Computed values

TaCo2 (Fd-3m) by DFT-PBEsol => formation enthalpy -0.26 eV/atom
Mg2LiY (P4/mmm), 1 + 1 superlattice by MACE-MPA-0 (machine-learned potential) => formation enthalpy -0.06 eV/atom
TaS2 (tantalum disulphide), isolated sheet, two layers, turned 180°, S over S by r2SCAN+D3(BJ) => lattice constant a 3.325 Å, mean nearest-neighbour (NN) spacing 2.468 Å, out-of-plane distance between the outermost atoms 9.729 Å, vertical separation of the two layer centers 6.623 Å
ordered Ba0.5Sr0.5S3 (C2), 1 + 1 superlattice by hybrid DFT (HSE06) => volume 27.2 Å3/atom
ordered PbMgSnTe1.5Se1.5 (Pc), 2 + 2 superlattice by rMS-RPBEl (remark: doubtful: it includes the strain energy of another functional's geometry) => formation enthalpy -0.54 eV/atom
ordered Hf0.5Zr0.5NiGe2 (P4mm) by DFT (LDA) => calculated electronic band gap 0.00 eV
Pt4NiCu3 (P4/mmm) by DFT-PBEsol => electronic density of states near the Fermi level (within about 0.4 eV) 1.044 states/eV per atom, degree of spin polarisation around EF -15.57 %, largest local spin magnetic moment μ_spin 0.791 μB, MAE per atom (> 0 for easy axis) -0.204 meV per atom, MAE per unit volume (positive for easy-axis anisotropy) -2.486 MJ/m³, orbital moment of the most magnetic element 0.031 μB
CsGdS2 (R-3m) by DFT (r2SCAN) => largest local spin magnetic moment μ_spin 6.766 μB
CaLaCu2Ge4 (Amm2) by HISS => volume 19.6 Å3/atom
Sr2AgPdAu8 (P-6m2), 2 + 2 superlattice by DFT (r2SCAN) => formation enthalpy -0.49 eV/atom
Sn4SSeTe2 (R-3m) by PET-MAD-S 1.6 (machine-learned potential) => formation enthalpy -0.33 eV/atom
MoNi3Pd4 (P-4m2) by r2SCAN+rVV10 => electronic density of states near the Fermi level (within about 0.4 eV) 1.194 states/eV per atom
NiPdSi (P4/nmm) by DFT (r2SCAN) => R(589 nm) 54.81 %, refractive index at 589 nm 2.819, imaginary refractive index (589 nm) 3.220, refractive index at 193 nm 1.665, imaginary refractive index (193 nm) 1.996
Hf2Fe2Ir2AlGa (P-4m2), 2 + 2 superlattice by PET-OMat-S (machine-learned potential) => volume 14.8 Å3/atom
VFe2NiPt (P2/c), 2 + 2 superlattice by DFT-PBEsol (remark: doubtful) => magnetic moment per atom 0.88 μB/atom
K2Na2PoTe (P4/nmm), 2 + 2 superlattice by DFT-PBEsol => C33 28.12 GPa, C44 8.61 GPa, 50th-percentile optical transition energy 4.319 eV, Voigt-Reuss-Hill Poisson ratio ν_VRH 0.270, polycrystalline longitudinal sound velocity 2.853 km/s, transverse sound velocity vt of the polycrystalline aggregate 1.601 km/s
TaRhCoCd (I-4m2) by DFT (r2SCAN) => electronic density of states near the Fermi level (within about 0.4 eV) 0.433 states/eV per atom
ZrSn (Cmcm) by HSE12s => calculated electronic band gap 0.00 eV
Y6PdPtZn4 (Pmmm), 2 + 2 superlattice by PET-OMat-S (machine-learned potential) => volume 22.4 Å3/atom
Ta2RhCu5 (Amm2) by PET-OMat-S (machine-learned potential) => highest phonon frequency at q = 0 for the cell used in the calculation 220.1 1/cm
Ni4In3Sn3 (P2/c), 2 + 2 superlattice by HISS => electronic density of states near the Fermi level (within about 0.4 eV) 0.262 states/eV per atom
ordered LiTa0.5Nb0.5FeSn (P-4m2), 1 + 1 superlattice by DFT-PBEsol => formation enthalpy -0.25 eV/atom
YLuNb2O8 (C2), 1 + 1 superlattice by DFT (r2SCAN) => formation enthalpy -3.50 eV/atom
Sr3Ca3Sn2O (P3m1), 1 + 1 superlattice by optB86b-vdW (remark: doubtful: the average over energy may be far from the value at the Fermi level itself, and can even change the other way) => electronic density of states near the Fermi level (within about 0.4 eV) 0.294 states/eV per atom
SrCaAu2Bi2 (P3m1), 1 + 1 superlattice by DFT (r2SCAN) => ρ 9.256 g/cm3, mean nearest-neighbour (NN) spacing 2.980 Å, lattice constant a 4.820 Å, c lattice constant 8.378 Å, average distance between Ca and its 14 nearest neighbours 3.523 Å, average distance between Sr and its 14 nearest neighbours 3.661 Å
CoPd3 (I4/mmm) by hybrid DFT (HSE06) => volume 14.7 Å3/atom
FeCoNi2 (P4/mmm) by DFT-PBEsol => magnetic moment per atom 1.39 μB/atom
RhPt2Al2 (Cmmm) by DFT (r2SCAN) => lattice constant a 2.917 Å, b 16.76 Å, c lattice constant 2.956 Å, ρ 12.57 g/cm3, mean nearest-neighbour (NN) spacing 2.546 Å, average distance between Al and its 13 nearest neighbours 2.715 Å
Al6BiSbTe4 (P4/mmm), 1 + 1 superlattice by DFT-PBEsol => electronic density of states near the Fermi level (within about 0.4 eV) 0.347 states/eV per atom
In3GaTe2S2 (Pm) by DFT (r2SCAN) => harmonic mean of the directional hole effective masses 0.645 m_0
α′-Ag3In (Pm-3m) by DFT (r2SCAN) => volume 18.4 Å3/atom [expt.: volume 17.79 Å³/atom (diffraction)]
Hf2Zr2FeCoNi2 (Amm2), 2 + 2 superlattice by DFT (r2SCAN) => electronic density of states near the Fermi level (within about 0.4 eV) 0.798 states/eV per atom